First-principles data

Experiment gives SiO2 (P42/mnm) a highest zone-centre phonon of 966.2 cm⁻¹ (Raman).
Task: estimate the DFT-PBE result for hexagonal silicon(IV) oxide (P6_322) (remark: without LO-TO splitting).
Answer: highest Γ-point phonon frequency 1226 cm-1

Task: estimate the rev-vdW-DF2 result for a 2D form of boron nitride (in-plane strain: +1%, biaxial) (remark: without LO-TO splitting).
Answer: highest Γ-point phonon frequency 1289 cm-1

Q: What does DFT (LDA) give for W2MoSi6 (C222) (-1.2% biaxial strain in the (010) plane) (remark: without LO-TO splitting)?
A: The highest Γ-point phonon frequency is 443 cm-1.

Task: estimate the MACE-MPA-0 (machine-learned potential) result for TiWAl4 (Amm2) (remark: without LO-TO splitting).
Answer: highest Γ-point phonon frequency 342 cm-1

As measured, ZrO2 (monoclinic, P21/c) has a highest zone-centre phonon of 753 cm⁻¹ (powder, Raman spectroscopy).
Task: estimate the DFT-PBE result for c-zirconium(IV) oxide (remark: without LO-TO splitting).
Answer: highest Γ-point phonon frequency 555 cm-1

Q: What does PET-OMat-S (machine-learned potential) give for rhombohedral ordered Cd0.5Mg0.5S0.5Se0.5 (R3m) (remark: without LO-TO splitting)?
A: The highest Γ-point phonon frequency is 289 cm-1.

Task: estimate the DFT-PBEsol result for MoSn2 (P6222) (remark: without LO-TO splitting).
Answer: highest Γ-point phonon frequency 213 cm-1

Task: estimate the PET-OMat-S (machine-learned potential) result for CdZnSSe (P3m1) (remark: without LO-TO splitting).
Answer: highest Γ-point phonon frequency 261 cm-1

Task: estimate the DFT-PBEsol result for tetragonal ordered Hf0.5Zr0.5O2 (P-4m2) (applied [001]–[110] shear of +2.25%) (remark: without LO-TO splitting).
Answer: highest Γ-point phonon frequency 656 cm-1

Task: estimate the MACE-MPA-0 (machine-learned potential) result for orthorhombic CoGaInLa (Cmmm) (remark: without LO-TO splitting).
Answer: highest Γ-point phonon frequency 214 cm-1

Task: estimate the PET-MAD-S 1.6 (machine-learned potential) result for tetragonal Pb2Se2SnTe (I4mm) (remark: without LO-TO splitting).
Answer: highest Γ-point phonon frequency 132 cm-1

Task: estimate the DFT-PBE result for H-LaBO3 (P21/m) (+2% uniaxial strain along [001]) (remark: without LO-TO splitting).
Answer: highest Γ-point phonon frequency 1235 cm-1

Task: estimate the DFT (LDA) result for trigonal HLi2 (P-3m1) (remark: without LO-TO splitting).
Answer: highest Γ-point phonon frequency 763 cm-1

Q: What does DFT (LDA) give for trigonal ordered ZnS0.5Te0.5 (P3m1) (remark: without LO-TO splitting)?
A: The highest Γ-point phonon frequency is 312 cm-1.

Q: What does DFT (LDA) give for tetragonal Br2CsHPb (P4/mmm) (remark: without LO-TO splitting)?
A: The highest Γ-point phonon frequency is 109 cm-1.

In the lab, unstrained In0.5Ga0.5P (alloy, F-43m) shows a highest zone-centre phonon of 372 cm⁻¹ (infrared transmission).
Q: What does MACE-MPA-0+D3(BJ) (machine-learned potential) give for CuPt-ordered In0.5Ga0.5P (R3m) (+1.5% (0001) biaxial strain, out-of-plane dimension fixed) (remark: without LO-TO splitting)?
A: The highest Γ-point phonon frequency is 344 cm-1.

Q: What does DFT (LDA) give for trigonal Ge2Sc2Te5 (P-3m1) ((0001) biaxial strain, ε = -3%) (remark: without LO-TO splitting)?
A: The highest Γ-point phonon frequency is 265 cm-1.

Task: estimate the MACE-MPA-0 (machine-learned potential) result for trigonal C2HfSi (P3m1) (remark: without LO-TO splitting).
Answer: highest Γ-point phonon frequency 720 cm-1

Q: What does PET-OMat-S (machine-learned potential) give for ScInN2 (R-3m) (+1.2% biaxial strain in the (0001) plane) (remark: without LO-TO splitting)?
A: The highest Γ-point phonon frequency is 538 cm-1.

Q: What does PET-OMAD-S (machine-learned potential) give for orthorhombic Ag2CuPb (Pmn2_1) (remark: without LO-TO splitting)?
A: The highest Γ-point phonon frequency is 170 cm-1.

Q: What does PET-OMat-S (machine-learned potential) give for a 2D form of Sb2SeTe2 (in-plane strain: +2.25%, biaxial) (remark: without LO-TO splitting)?
A: The highest Γ-point phonon frequency is 163 cm-1.

Q: What does DFT-PBE give for trigonal AuCl2Cu (P3m1) (remark: without LO-TO splitting)?
A: The highest Γ-point phonon frequency is 283 cm-1.

Q: What does PET-OMAD-S (machine-learned potential) give for hexagonal AuBiS2 (P-6m2) (remark: without LO-TO splitting)?
A: The highest Γ-point phonon frequency is 405 cm-1.

Q: What does MACE-MPA-0 (machine-learned potential) give for hexagonal ordered CaS0.5Se0.5 (P-6m2) (remark: without LO-TO splitting)?
A: The highest Γ-point phonon frequency is 203 cm-1.